{"compound": "hafnium aluminum carbide Hf₃Al₃C₅", "space_group": "P6₃/mmc", "method": "SevenNet-0 (machine-learned potential)", "average volume per atom [Å³/atom]": 12.0}
{"compound": "cubic perovskite KPbBr3", "space_group": "Pm-3m", "method": "PBE", "average volume per atom [Å³/atom]": 42.5}
{"compound": "Ge1 Si1 Sn2", "space_group": "Pmm2", "system": "+2% biaxial strain in the (001) plane", "method": "PET-OMat-S (machine-learned potential)", "average volume per atom [Å³/atom]": 29.5}
{"compound": "Co2 I1 N1", "space_group": "P3m1", "method": "PET-OMat-S (machine-learned potential)", "average volume per atom [Å³/atom]": 15.2}
{"compound": "P-AuBr", "method": "r2SCAN+D3(BJ)", "average volume per atom [Å³/atom]": 27.5, "observed": "volume = 28.02 Å³/atom (diffraction)"}
{"compound": "indium gallium selenide InGaSe₂", "space_group": "R3m", "method": "MACE-MPA-0+D3(BJ) (machine-learned potential)", "average volume per atom [Å³/atom]": 27.1}
{"compound": "Ir2NiSi6", "space_group": "P-3m1", "method": "LDA", "average volume per atom [Å³/atom]": 14.4}
{"compound": "tin cadmium oxide SnCdO₂", "space_group": "P4mm", "method": "r2SCAN+D3(BJ)", "average volume per atom [Å³/atom]": 16.7}
{"compound": "wurtzite MgTe", "space_group": "P6₃mc", "system": "-2.4% biaxial strain in the (0001) plane", "method": "PBE", "average volume per atom [Å³/atom]": 33.4, "observed": "unstrained MgTe (P63mc): volume = 33.00 Å³/atom (diffraction)"}
{"compound": "L12 Ni₃Fe", "space_group": "Pm3̄m", "system": "+3% biaxial strain in the (001) plane", "method": "SevenNet-l3i5 (machine-learned potential)", "average volume per atom [Å³/atom]": 11.3, "observed": "unstrained Ni3Fe (Pm-3m): volume = 11.14 Å³/atom (diffraction)"}
{"compound": "alpha-GeTe", "method": "r2SCAN+rVV10", "average volume per atom [Å³/atom]": 27.3, "observed": "GeTe (Fm-3m): volume = 27.27 Å³/atom (diffraction)"}
{"compound": "scandium aluminum nitride ScAlN₂", "space_group": "P3m1", "method": "LDA", "average volume per atom [Å³/atom]": 11.9}
{"compound": "WRuIrCo", "space_group": "Pmmm", "system": "+0.75% uniaxial strain along [100]", "method": "optB88-vdW", "average volume per atom [Å³/atom]": 13.7}
{"compound": "TiO2", "space_group": "Pnma", "method": "Buckingham (force field)", "remark": "doubtful: it relaxed to a cell whose proportions differ from the given one's by over 8%", "average volume per atom [Å³/atom]": 17.1, "observed": "TiO2 (P42/mnm): volume = 10.39 Å³/atom (300 K, diffraction)"}
{"compound": "yttrium oxide Y₂O₃", "space_group": "P2₁/m", "method": "PBEsol", "average volume per atom [Å³/atom]": 13.4, "observed": "Y2O3 (Ia-3): volume = 14.87 Å³/atom (diffraction)"}
{"compound": "barium titanium oxide BaTiO₃", "space_group": "Amm2", "system": "at 2.5 GPa", "method": "PBEsol", "average volume per atom [Å³/atom]": 12.4, "observed": "BaTiO3 (Amm2) at ambient pressure: volume = 12.87 Å³/atom (diffraction)"}